Calculated properties

formula & space group & system & method & calculated band gap [eV] & measured \\
\hline
rhombohedral Y2SiSe & R-3m & (10-10) slab, d_slab = 3.5 Å & HSE & 0.00 & - \\
monoclinic Ca2Pd2In & C2/c & - & DFT-LDA & 0.00 & - \\
monoclinic SrInClBr2 & P21/m & (0 1 0) slab, d_slab = 7.1 Å & HSE12+SOC & 4.42 & - \\
tetragonal Rb2HgO2 & I4/mmm & (1 1 0) slab, d_slab = 5.8 Å & HSE & 3.41 & - \\
RhCo2Pt & - & slab cut parallel to the (100) plane, ≈7 Å thick, Co → Al substitution at the outermost Co sites & HISS & 0.00 & - \\
ZrTa2C3 & C2/c & - & HSE & 0.00 & - \\
tetragonal BaPd2SnSb & P4/nmm & (1 0 0) slab, d_slab = 7.0 Å & HISS & 0.00 & - \\
cubic Ti3Zn2O & P4132 & (0 0 1) slab, d_slab = 10.1 Å & HISS & 0.00 & - \\
hexagonal Rb2NaP & P63/mmc & - & HSE & 0.84 & - \\
GdFeO3-type bismuth manganese trioxide & - & (1 0 0) slab, d_slab = 5.6 Å & HISS & 2.11 & bulk BiMnO3 (monoclinic distorted perovskite, C2/c): band gap = 0.9 eV (powder, soft X-ray emission and absorption) \\
Li2CdSiSe4 & I-42m & - & DFT-LDA & 1.91 & - \\
tetragonal In2AsSb & P4/nmm & (1 0 1) slab, d_slab = 8.5 Å & HSE & 0.00 & InAs0.50Sb0.50 (alloy, zinc blende, F-43m): band gap = 0.11 eV (film, 5 K, magneto-infrared transmission) \\
tetragonal ZrW2MoN2 & P4mm & (1 1 0) slab, d_slab = 6.4 Å & PBEsol+DMFT & 0.00 & - \\
HfAuAl & P-6m2 & (11-20) surface, 4.4 Å film & GGA-PBEsol & 0.00 & - \\
Ta3Mo & - & slab cut parallel to the (001) plane, thickness ≈ 11 Å, indexed as {332} in the underlying cubic cell, W substituted for the outermost Ta & HSE & 0.00 & - \\
Pt5In & - & slab cut parallel to the (010) plane, ≈8-Å-thick layer, film plane {110} in the underlying cubic frame & HSE & 0.00 & - \\
SrGeN2 & I-42d & (110) surface, 8.0 Å film & HSE & 2.97 & - \\
Ba2PbF6 & Immm & - & HSE & 6.34 & - \\
triclinic KHSe3 & P-1 & (1 0 0) slab, d_slab = 18.9 Å & GGA-PBEsol & 0.89 & - \\
Sc2Au3Ag & - & slab cut parallel to the (110) plane, ≈12 Å thick, Ag → Zn substitution at the outermost Ag sites & HSE & 0.00 & - \\
triclinic SnHgS2 & P-1 & (1 0 0) slab, d_slab = 7.5 Å & HISS & 0.00 & - \\
rhombohedral In5N3As2 & R-3m & (11-20) slab, d_slab = 6.9 Å & HSE12s & 0.00 & - \\
orthorhombic CrGe2 & Pnma & (0 0 1) slab, d_slab = 8.2 Å & DFT-LDA & 0.00 & - \\
orthorhombic HfFeP & Pnma & (1 0 0) slab, d_slab = 15.5 Å & HSE & 0.00 & - \\